Simulation summary

Within r²SCAN+U, Cr3O4 (P-1) is found to have a largest site-resolved magnetic moment of 3.01 μ_B, a spontaneous magnetization of 0.00 T and a ferromagnetic stabilization energy relative to the lowest competing magnetic order of -109 meV per magnetic atom. Within r2SCAN, MgNi11 (Cmmm) is found to have a largest site-resolved magnetic moment of 0.86 μ_B, a spontaneous magnetization of 0.65 T, a magnitude of the spin polarisation P at the Fermi energy of 70 % and a ferromagnetic stabilization energy relative to the lowest competing magnetic order of 70.2 meV per magnetic atom. tetragonal LaFe12 (I4/mmm, tetragonal) was studied in r2SCAN, where its largest site-resolved magnetic moment equals 2.90 μ_B, its spontaneous magnetization equals 2.01 T, its magnitude of the spin polarisation P at the Fermi energy equals 53 % and its ferromagnetic stabilization energy relative to the lowest competing magnetic order equals 189 meV per magnetic atom. Within r2SCAN, monoclinic Fe2TiS4 (C2/m, monoclinic) is found to have a largest site-resolved magnetic moment of 3.40 μ_B, a spontaneous magnetization of 0.00 T and a ferromagnetic stabilization energy relative to the lowest competing magnetic order of -71 meV per magnetic atom. Within r²SCAN+U, trigonal MnFe2O6 (P312, trigonal) is found to have a largest site-resolved magnetic moment of 4.00 μ_B, a spontaneous magnetization of 0.14 T and a ferromagnetic stabilization energy relative to the lowest competing magnetic order of -50.7 meV per magnetic atom. rhombohedral TlFeF6 (R-3, rhombohedral) was studied in r2SCAN, where its largest site-resolved magnetic moment equals 4.02 μ_B, its spontaneous magnetization equals 0.00 T and its ferromagnetic stabilization energy relative to the lowest competing magnetic order equals -13.4 meV per magnetic atom. Within r²SCAN+rVV10, rhombohedral CuCo2ScO6 (R3, rhombohedral) is found to have a largest site-resolved magnetic moment of 0.75 μ_B, a spontaneous magnetization of 0.25 T and a ferromagnetic stabilization energy relative to the lowest competing magnetic order of 56 meV per magnetic atom. tetragonal Ca2CuFeO3S (P4/nmm, tetragonal) was studied in r2SCAN, where its largest site-resolved magnetic moment equals 3.60 μ_B, its spontaneous magnetization equals 0.00 T and its ferromagnetic stabilization energy relative to the lowest competing magnetic order equals -283 meV per magnetic atom. In the lab, Ca2CuFeO3S (P-42m) shows an ordered moment of 3.78 μB (for Fe, 8 K, neutron powder diffraction). orthorhombic SrLaTiO4 (Cmcm, orthorhombic) was studied in r2SCAN, where its largest site-resolved magnetic moment equals 0.52 μ_B, its spontaneous magnetization equals 0.00 T, its magnitude of the spin polarisation P at the Fermi energy equals 0.0 % and its ferromagnetic stabilization energy relative to the lowest competing magnetic order equals -5.6 meV per magnetic atom. Within PBE, C14 FeBe2 (P63/mmc) is found to have a largest site-resolved magnetic moment of 1.94 μ_B, a spontaneous magnetization of 0.82 T, a magnitude of the spin polarisation P at the Fermi energy of 10 % and a ferromagnetic stabilization energy relative to the lowest competing magnetic order of 94 meV per magnetic atom. In the lab, it shows a saturation moment per atom of 0.6467 μB (5 K, magnetization). Within r²SCAN+U+rVV10, rhombohedral Cs2MnPdCl6 (R-3m, rhombohedral) is found to have a largest site-resolved magnetic moment of 4.40 μ_B, a spontaneous magnetization of 0.00 T and a ferromagnetic stabilization energy relative to the lowest competing magnetic order of -96 meV per magnetic atom. Within r2SCAN, tetragonal Mn4CuAl3 (I4/mmm, tetragonal) is found to have a largest site-resolved magnetic moment of 3.12 μ_B, a spontaneous magnetization of 1.32 T, a magnitude of the spin polarisation P at the Fermi energy of 53 % and a ferromagnetic stabilization energy relative to the lowest competing magnetic order of 19 meV per magnetic atom. Within PBE+U, orthorhombic NiVO4 (Cmcm, orthorhombic) is found to have a largest site-resolved magnetic moment of 1.51 μ_B, a spontaneous magnetization of 0.16 T, a magnitude of the spin polarisation P at the Fermi energy of 100 % and a ferromagnetic stabilization energy relative to the lowest competing magnetic order of 21 meV per magnetic atom. rhombohedral SrNi3 (R-3m, rhombohedral) was studied in r2SCAN, where its largest site-resolved magnetic moment equals 0.54 μ_B, its spontaneous magnetization equals 0.20 T and its magnitude of the spin polarisation P at the Fermi energy equals 57 %. Within r²SCAN+U, LiNd3YbNiO8 (C2) (remark: 4f moments left out) is found to have a largest site-resolved magnetic moment of 0.91 μ_B, a spontaneous magnetization of 0.00 T and a ferromagnetic stabilization energy relative to the lowest competing magnetic order of -1 meV per magnetic atom. U3Rh4Ge4 (Cm) was studied in r2SCAN (remark: the magnetic order is undecided), where its largest site-resolved magnetic moment equals 2.10 μ_B, its spontaneous magnetization equals 0.34 T and its magnitude of the spin polarisation P at the Fermi energy equals 42 %. MnO2 (I-4) was studied in r²SCAN+U, where its largest site-resolved magnetic moment equals 3.32 μ_B, its spontaneous magnetization equals 0.81 T and its ferromagnetic stabilization energy relative to the lowest competing magnetic order equals 2 meV per magnetic atom. Measurements on MnO2 (rutile, P42/mnm) find an ordered moment of 2.34 μB (for Mn, neutron scattering). tetragonal FeNiPt2 (I4/mmm, tetragonal) was studied in r2SCAN, where its largest site-resolved magnetic moment equals 3.40 μ_B, its spontaneous magnetization equals 1.07 T, its magnitude of the spin polarisation P at the Fermi energy equals 66 % and its ferromagnetic stabilization energy relative to the lowest competing magnetic order equals 19 meV per magnetic atom. rhombohedral CuFe2Cr3S8 (R3m, rhombohedral) was studied in r2SCAN, where its largest site-resolved magnetic moment equals 3.58 μ_B, its spontaneous magnetization equals 0.00 T and its ferromagnetic stabilization energy relative to the lowest competing magnetic order equals -142 meV per magnetic atom. trigonal Cs2SnIrO6 (P-3m1, trigonal) was studied in r2SCAN (remark: the magnetic order is undecided), where its largest site-resolved magnetic moment equals 0.88 μ_B, its spontaneous magnetization equals 0.13 T, its magnitude of the spin polarisation P at the Fermi energy equals 79 % and its ferromagnetic stabilization energy relative to the lowest competing magnetic order equals 0.3 meV per magnetic atom. Within PBE, hexagonal MgMn6Ge6 (P6/mmm, hexagonal) is found to have a largest site-resolved magnetic moment of 2.07 μ_B, a spontaneous magnetization of 0.76 T, a magnitude of the spin polarisation P at the Fermi energy of 35 % and a ferromagnetic stabilization energy relative to the lowest competing magnetic order of 3 meV per magnetic atom. Experimentally, MgMn6Ge6 (P6/mmm) has an ordered moment of 2.02 μB (for Mn, 1.4 K, neutron powder diffraction) and a saturation moment per atom of 0.9385 μB (polycrystal, in a saturating field, 5 K, magnetisation at 9 T). Cs2TlCl6 (Fm-3m) was studied in r²SCAN+rVV10, where its largest site-resolved magnetic moment equals 0.14 μ_B, its spontaneous magnetization equals 0.04 T, its magnitude of the spin polarisation P at the Fermi energy equals 98 % and its ferromagnetic stabilization energy relative to the lowest competing magnetic order equals 10 meV per magnetic atom. orthorhombic GdWB2 (Pnma, orthorhombic) was studied in r2SCAN, where its largest site-resolved magnetic moment equals 7.01 μ_B, its spontaneous magnetization equals 1.58 T, its magnitude of the spin polarisation P at the Fermi energy equals 9 % and its ferromagnetic stabilization energy relative to the lowest competing magnetic order equals 5 meV per magnetic atom. perovskite CdVO3 (Pnma, orthorhombic) was studied in r2SCAN (remark: the magnetic order is undecided), where its largest site-resolved magnetic moment equals 0.84 μ_B, its spontaneous magnetization equals 0.22 T, its magnitude of the spin polarisation P at the Fermi energy equals 100 % and its ferromagnetic stabilization energy relative to the lowest competing magnetic order equals 1 meV per magnetic atom.